Within HSE, the (010) surface of PbS [P21/m] (8.0 Å film) is found to have a calculated smallest direct gap of 1.888 eV. Experimentally, bulk PbS (rocksalt, Fm-3m) has a smallest direct gap of 0.41 eV (300 K, direct).
Within r2SCAN+D3(BJ), BiSbSSeTe [#12] is found to have a mixing energy relative to Sb2SSeTe and Bi2SSeTe in the C2/m structure of -6.710 meV per atom.
Hf2InN (11-20) [#160] (6.4 Å film) was studied in r²SCAN, where its specific surface energy equals 1.77 J m-2.
Within GGA-PBEsol, a neutral Sn vacancy in Y4SnPTe2 [P2/m] (32-atom cell, from the pure elements) is found to have an energy of formation of 2.15 eV.
Within HSE, Zr2NbVO8F2 [#8] (remark: doubtful: the cell and its end members may not have kept one structure) is found to have a mixing energy relative to ZrVO4F and ZrNbO4F in the C2/m structure of 29.76 meV per atom.
Within GGA-PBEsol, Na substituting for Ca in CaCuF5 [C2/c] (1 in 4) (remark: not the ground state) is found to have a mean density of states in a window of roughly ±0.4 eV centred on E_F of 0.328 states/eV per atom, a DOS spin polarization near E_F of 45.45 %, a M_tot per cell of 2.935 μB and a maximum local spin moment of 0.453 μB.
Pb2Si2GeC3 [Amm2] was studied in vdW-DF2, where its mean density of states in a window of roughly ±0.4 eV centred on E_F equals 0.393 states/eV per atom.
Neutral antisite tin on the rhodium sublattice (10-fold site) in Rh5Sn7 [#107] (36-atom cell) was studied in r²SCAN, where its mean outward displacement of first-shell atoms from the defect site equals 0.115 angstrom and its max. displacement of host atoms equals 0.322 angstrom.
Within PET-MAD-S 1.6+D3(BJ) (machine-learned potential), Cu3AgZn2Si2S8 [#5] is found to have an E_f of -0.71 eV atom⁻¹.
A neutral copper monovacancy (site 5 of 5) in Cu14ZnIn [#123] (32-atom cell, from the pure elements) was studied in HSE (remark: doubtful: it includes the strain energy of another functional's geometry), where its energy of formation equals 0.86 eV.
Y3Se2 [#167] was studied in r2SCAN+D3(BJ)-ATM, where its E_f equals -1.55 eV atom⁻¹.
Within PET-MAD-S 1.6 (machine-learned potential), Pt2AuCu [#194] is found to have a lowest zone-center optical phonon frequency (negative if imaginary) of 24.10 cm-1.
In6GaSn2 (100) [#12] (18.6 Å film) was studied in DFT-LDA (remark: doubtful), where its mean density of states in a window of roughly ±0.2 eV centred on E_F equals 0.470 states/eV per atom.
Within LDA (VWN), MoPt (101) [#123] (9.0 Å film) (remark: doubtful: it includes the strain energy of another functional's geometry) is found to have a specific surface energy of 2.58 J m-2.
Hf4ZnN2S [#187] was studied in HSE, where its mean density of states in a window of roughly ±0.4 eV centred on E_F equals 0.244 states/eV per atom.
Within GGA-PBEsol, ZnAlSbTe [#160] (remark: without LO-TO splitting) is found to have a highest Γ-point phonon frequency of 320 cm-1.
Within OFR2, Ge3Si2C [#119] is found to have a mean density of states in a window of roughly ±0.2 eV centred on E_F of 0.038 states/eV per atom.
Within mBEEF, NaAuI3 [#12] (remark: doubtful: it includes the strain energy of another functional's geometry) is found to have an E_f of -0.72 eV atom⁻¹.
Within GGA-PBEsol, a neutral oxygen monovacancy (2-fold site) in BaO8Cl2 [#70] (44-atom cell, from the pure elements) is found to have an energy of formation of 0.31 eV.
AuCu5Sn6 [P-31m] was studied in PET-OMat-S (machine-learned potential), where its lowest zone-center optical phonon frequency (negative if imaginary) equals 57.06 cm-1.
AgCl [#160] was studied in r²SCAN, where its calculated max. energy gap near E_F equals 1.647 eV and its calculated HOMO-LUMO energy gap ΔE_HL equals 1.647 eV. Measurements on AgCl (Fm-3m) find a band gap of 3.0 eV.
chalcopyrite CdSiAs2 was studied in DFT-LDA, where its calculated max. energy gap near E_F equals 0.409 eV and its calculated HOMO-LUMO energy gap ΔE_HL equals 0.409 eV. When CdSiAs2 (I-42d) is measured, the band gap is 1.6 eV.
Cr4VTe8 [#164] was studied in HSE, where its mean density of states in a window of roughly ±0.4 eV centred on E_F equals 0.263 states/eV per atom, its DOS spin polarization near E_F equals 45.49 % and its maximum local spin moment equals 3.587 μB.
Li substituting for Al in ScAlO3 perovskite [Pnma] (1 in 8) was studied in r²SCAN, where its a-axis length equals 5.270 angstrom, its b-axis lattice constant equals 7.179 angstrom, its length of lattice vector c equals 4.954 angstrom, its mean distance between the dopant and its 6 nearest neighbours equals 2.017 angstrom and its ΔV_atom/V_atom equals 0.961 %.
Sulfur-site tellurium in GeS2 [#122] (3.12% Te) was studied in HSE, where its calculated max. energy gap near E_F equals 3.049 eV and its calculated HOMO-LUMO energy gap ΔE_HL equals 3.049 eV. Experiment gives undoped GeS2 (phase not stated) a band gap of 3.4 eV.
Within GGA-PBEsol, Sc2HfIn3 (101) [#123] (12.2 Å film) is found to have an E_vac − E_F of 3.67 eV.
Within HSE, Ta4Rh5In (110) [#123] (4.1 Å film) is found to have a calculated energy gap of 0.00 eV.
Within r²SCAN, ordered Cs0.25Rb0.25K0.5NaSe [#107] is found to have a volume per atom of 30.7 Å^3/atom.
Within MN15-L, SrCoSi [#129] is found to have a mean density of states in a window of roughly ±0.4 eV centred on E_F of 0.596 states/eV per atom.
Zr2PdGe2 [#127] was studied in r2SCAN+D3(BJ)-ATM (remark: doubtful: the average over energy may be far from the value at the Fermi level itself, and can even change the other way), where its mean density of states in a window of roughly ±0.2 eV centred on E_F equals 0.433 states/eV per atom.
Within MACE-MPA-0 (machine-learned potential), Fe4RuCo4Ni [#6] is found to have a VRH shear modulus G of 65.34 GPa, a Hill Young's modulus E_H of 175.8 GPa, a highest Γ-point phonon frequency of the simulation cell of 252.9 cm-1, a Hill-averaged Poisson ratio of 0.345, a longitudinal sound velocity v_l (polycrystalline) of 5.646 km s⁻¹ and a shear sound speed (polycrystalline) of 2.744 km s⁻¹.
TaRhCuGa (110) [#216] (4.3 Å film) was studied in PBEsol+DMFT, where its largest persistent d-electron local moment in the paramagnet equals 0.073 μB, its largest unscreened (instantaneous) d-shell local moment equals 1.239 μB and its quasi-particle mass in units of the bare band mass equals 1.033.